Calculated properties

Formula & Space group & Case & experiment & Theory & Remark & Result \\
\hline
SiSe2 & P2_1/c & - & SiSe2 (phase not stated): band gap 2.4 eV & HSE06+D3 & - & calculated band gap 3.15 eV \\
Y3N2 & R-3m & (0001) face & - & r2SCAN+rVV10 & - & work function 3.62 eV \\
Y4InSe3 & R-3m & spin-orbit: if heavy & - & DFT (r2SCAN) & - & phonon-limited resistivity at 300 K along the best direction 64.83 μΩ cm; ratio of the highest to the lowest resistivity by direction 1.15; phonon-limited resistivity at 77 K by Ziman's formula in r2SCAN, with any correction for spin-orbit coupling 14.88 μΩ cm; rise of the phonon-limited resistivity with temperature at 300 K in r2SCAN, with any correction for spin-orbit coupling 0.345 % per K; Drude lifetime of the electrons at 300 K in r2SCAN, with any correction for spin-orbit coupling 5.2 fs; plasma energy in r2SCAN, with any correction for spin-orbit coupling 3.64 eV \\
Ba3GeO5 & I4/mcm & - & - & r2SCAN0 & - & formation energy -2.75 eV per atom \\
Ca2CuO3 & Immm & - & - & HSE06, on the structure from r2SCAN+U, of the electrons alone, at long wavelengths & - & birefringence 0.296; refractive index 2.038 \\
FeAs4 & P21/c & - & - & DFT (r2SCAN) & - & lattice thermal conductivity along a at 300 K by the Boltzmann equation in r2SCAN 12.40 W/(m K); lattice thermal conductivity along b at 300 K by the Boltzmann equation in r2SCAN 10.70 W/(m K); lattice thermal conductivity along c at 300 K by the Boltzmann equation in r2SCAN 11.33 W/(m K); free path beyond which half of the heat is carried at 300 K by the Boltzmann equation in r2SCAN 94.4 nm; mean lattice thermal conductivity with one isotope of each element at 300 K by the Boltzmann equation in r2SCAN 11.50 W/(m K); share of the heat-carrying phonons' scattering that is by four-phonon collisions at 300 K by the Boltzmann equation in r2SCAN 2.5 % \\
NaFeAlH6 & P312 & - & - & r2SCAN+rVV10 & - & net magnetic moment 0.00 μB per atom \\
Sr2SiSe2S2 & Ama2 & - & - & r2SCAN+rVV10 & - & formation energy -1.73 eV per atom \\
AgZn2AlSe4 & I-42m & - & - & perturbation theory for the dielectric response (r2SCAN) & - & electronic permittivity behind the polarons 6.34 \\
Ti6TlBi & Pm-3 & (210) face & - & DFT (r2SCAN) & - & surface energy 1.54 J/m² \\
chalcopyrite CuAlTe2 & - & temperature: 900, carriers: electrons, doping: 19 & - & AMSET, without screening, in r2SCAN with spin-orbit coupling & - & Seebeck coefficient with 10¹⁹ electrons per cm³ at 900 K by AMSET -493 μV/K \\
Rb2MgGeTe4 & I-42m & - & - & r2SCAN+rVV10 & - & lattice thermal conductivity in its best direction at 300 K by the Boltzmann equation in r2SCAN 1.70 W/(m K) \\
ZrSiO4 & I4_1/amd & - & - & G0W0 with the Bethe-Salpeter equation (from r2SCAN) & - & energy of the lowest direct exciton by G0W0 and the Bethe-Salpeter equation 6.56 eV; calculated binding energy of the exciton that the optical gap counts 1.07 eV \\
zinc-blende MgSe & F-43m & - & band gap 4.05 eV (zinc blende, 300 K) & r2SCAN+rVV10 & - & calculated least direct gap 3.30 eV \\
TiNb3O6 & R-3 & - & - & r2SCAN+U+rVV10 & - & volume 13.0 Å³ per atom \\
ordered Mg0.2Zn0.8Te & I-4m2 & (001) face & - & r2SCAN+rVV10 & - & surface energy 0.53 J/m² \\
ziesite (Cu2V2O7) & - & - & - & r2SCAN+U & - & free path beyond which half of the heat is carried at 300 K by the Boltzmann equation in r2SCAN+U 3.4 nm; share of the heat-carrying phonons' scattering that is by four-phonon collisions at 300 K by the Boltzmann equation in r2SCAN+U 35.0 % \\
RaSrCu2O4 & P4/mmm & - & - & r2SCAN+U & - & shear modulus 66 GPa; Young's modulus 165 GPa \\
Rb2HgAsBr6 & Fm-3m & (111) face & - & r2SCAN+rVV10 & - & surface energy 0.08 J/m² \\
calcio-olivine (Ca2SiO4) & - & temperature: 300 & - & hybrid DFT (HSE06) & - & lattice thermal conductivity in its best direction at 300 K by the Boltzmann equation in HSE06 8.24 W/(m K); mean lattice thermal conductivity with one isotope of each element at 300 K by the Boltzmann equation in HSE06 7.00 W/(m K); share of the heat-carrying phonons' scattering that is by four-phonon collisions at 300 K by the Boltzmann equation in HSE06 4.8 %; free path beyond which half of the heat is carried at 300 K by the Boltzmann equation in HSE06 27.8 nm; lattice thermal conductivity along a at 300 K by the Boltzmann equation in HSE06 4.98 W/(m K); lattice thermal conductivity along b at 300 K by the Boltzmann equation in HSE06 7.40 W/(m K) \\
CaMg4Zn & Pmma & - & - & DFT (r2SCAN) & - & shear modulus 20 GPa; Young's modulus 50 GPa \\
NaLaW2O8 & I-4 & - & - & hybrid DFT (HSE06) & - & lattice thermal conductivity in its best direction at 300 K by the Boltzmann equation in HSE06 1.69 W/(m K) \\
SrRhP & Pnma & - & - & r2SCAN+rVV10 & - & shear modulus 22 GPa; Young's modulus 58 GPa \\
RbErO2 & R-3m & - & - & r2SCAN+rVV10 & 4f moments left out & net magnetic moment 0.00 μB per atom \\
Tl2TiO3 & Pnma & - & - & phonons at Γ and the response to a field (r2SCAN+U) & - & static permittivity, as AMSET was given it 13.8; polar phonon's effective energy 38 meV \\
SrSeO3 & Pnma & - & SrSeO3 (P21/m): volume 15.29 Å³/atom (295 K, diffraction) & HSE06+D3 & - & volume 14.8 Å³ per atom \\
Y4Zr3O12 & P-1 & - & - & r2SCAN0 & - & net magnetic moment 0.00 μB per atom \\
BaCaTi2O6 & P4/mmm & - & - & hybrid DFT (HSE06) & - & calculated least direct gap 3.40 eV; calculated band gap with spin-orbit coupling 3.30 eV; density 5.12 g/cm³; energy above competing phases 45 meV/atom \\
Lu2SiO5 & P2_1/c & - & Lu2SiO5 (C2/c): optical gap 6.6 eV (8 K) & hybrid DFT (HSE06) & - & calculated least direct gap 6.66 eV; calculated band gap with spin-orbit coupling 6.34 eV \\
Gd2Mo3O12 & C2/c & - & - & DFT (r2SCAN) & - & bulk modulus 76 GPa \\
ordered Mg0.5Cd0.5Se & I-42d & temperature: 300, mass of: Mg, mass: 112.4 & - & Boltzmann equation in r2SCAN+rVV10, with Mg's mass set to 112.4 & - & share of the lattice thermal conductivity that is tunnelling between modes at 300 K by the Boltzmann equation in r2SCAN, with one element's mass changed 2.10 %; share of the heat-carrying phonons' scattering that is by four-phonon collisions at 300 K by the Boltzmann equation in r2SCAN, with one element's mass changed 26.8 %; free path beyond which half of the heat is carried at 300 K by the Boltzmann equation in r2SCAN, with one element's mass changed 161.0 nm; lattice thermal conductivity along a at 300 K by the Boltzmann equation in r2SCAN, with one element's mass changed 7.54 W/(m K); lattice thermal conductivity along b at 300 K by the Boltzmann equation in r2SCAN, with one element's mass changed 7.54 W/(m K); lattice thermal conductivity along c at 300 K by the Boltzmann equation in r2SCAN, with one element's mass changed 7.87 W/(m K) \\
BaSrMgP2 & Cmc21 & - & - & r2SCAN+rVV10 & - & bulk modulus 45 GPa \\